formula; space group; system; theory; result; experiment
monoclinic Ba3MoO6; C2/m; -0.75% biaxial strain in the (001) plane; SevenNet-l3i5 (machine-learned potential); "strain energy per atom 0.637 meV atom⁻¹; direction-averaged in-plane stress σip (positive for tension) -0.768 GPa"; -
rhombohedral CsBa2TlI6; R3; -; DFT (LDA); calculated band gap 3.74 eV; -
orthorhombic CsAlSe2; Ama2; -; rev-vdW-DF2; ΔHf -1.19 eV atom⁻¹; -
CaTlInBr3Cl; Cm; -; DFT-r2SCAN; "avg. NN distance (Br) 2.900 Å; avg. NN distance (Cl) 2.693 Å"; -
tetragonal MgZnO2; I41/amd; at 5 GPa; vdW-DF3-opt1; cell volume per atom 9.3 Å³/atom; -
anatase-type ZrO2; I41/amd; -1.2% biaxial strain in the (110) plane; DFT (LDA); calculated minimum direct energy gap 3.976 eV; unstrained ZrO2 (monoclinic, P21/c): smallest direct gap 5.3 eV (electron energy loss spectroscopy)
BaInSiH; P3m1; -; DFT-HSE06; calculated band gap 0.98 eV; -
tetragonal Mg2YPt2; I4/mmm; -; DFT (LDA); lowest zone-centre optic mode frequency (negative when imaginary) 84.72 cm⁻¹; -
rhombohedral Sn3SSe5; R3; +3.6% shear strain between [1-100] and [11-20]; r²SCAN+D3(BJ); "average nearest-neighbour interatomic distance 2.641 Å; minimum distance from Se to its nearest neighbors 2.670 Å; maximum first-shell Se–neighbour separation r_max 2.743 Å"; -
orthorhombic InGa2P2Sb; Imm2; -2.25% uniaxial strain along [010], other dimensions held; DD-PBE0; calculated band gap 0.71 eV; -
cubic Ge2Si; Fm-3m; -; HISS; lowest zone-centre optic mode frequency (negative when imaginary) 141.8 cm⁻¹; -
tetragonal aluminium arsenide (AlAs); P42/mnm; -; sX-LDA; cell volume per atom 22.9 Å³/atom; AlAs (F-43m): volume 22.67 Å³/atom (diffraction)
trigonal LaYCN2O2; P3m1; -; DFT (LDA); cell volume per atom 14.7 Å³/atom; -
tetragonal NaBa4CuC2O10; I-42m; -; DFT-PBEsol; static dielectric constant 14.4; -
tetragonal SrAgGe3; I4mm; -; MACE-MPA-0 (machine-learned potential); incompressibility 55 GPa; -
orthorhombic V3WSi2; Fmm2; -; DFT-r2SCAN; cell volume per atom 13.5 Å³/atom; -